Computed values

| Compound | Symmetry | System | Functional | Calculated E_gap [eV] | expt. |
|---|---|---|---|---|---|
| Cu₁₆Hg₇SnGe₈S₃₂ | Cm | - | r²SCANh | 1.2 | - |
| YNiGe₃ | Cmmm | - | r2SCAN meta-GGA | 0.0 | band gap = 0 eV (a metal, no gap) |
| ZrGe₂O₆ | P3̄1m | - | r²SCAN+rVV10 | 4.2 | - |
| wolframite-type InTaO₄ | - | start: r²SCAN | GW (G₀W₀@r²SCAN) | 5.7 | - |
| BaBi2O4 | C2/m | - | DD-r²SCANH with spin-orbit coupling | 4.3 | - |
| ZnAl₂Te₄ | I4̄2m | - | HSE06 hybrid DFT | 2.2 | - |
| orthorhombic CsCaI3 | Pnma | - | r²SCAN+rVV10 | 4.4 | - |
| CdIn₂GeN₄ | I4̄2m | - | HSE06 hybrid DFT | 1.2 | - |
| Bi3AsTe3 | P21/m | - | HSE06 hybrid DFT | 0.4 | - |
| Ba₂Sc₂O₅ | Pbam | start: r²SCAN | GW (G₀W₀@r²SCAN) | 4.6 | - |
| WSeS | P3̄m1 | - | HSE06+D3 | 1.1 | WSeS (P3m1): optical gap = 1.9 eV (film, 1 layer, 0 K, photoluminescence) |
| MgAl₂GeN₄ | Pmn2₁ | - | an optimally tuned hybrid with spin-orbit coupling | 5.5 | - |
| BiScTe₃ | R3m | - | HSE06 hybrid DFT | 1.3 | - |
| Mg₂Ge₃O₈ | C2/m | - | HSE06 hybrid DFT | 5.4 | - |
| NiCrO4 | Cmcm | - | r2SCAN meta-GGA | 1.7 | - |
| GeAs₂Se₄ | R3̄m | - | HSE06 hybrid DFT | 0.7 | - |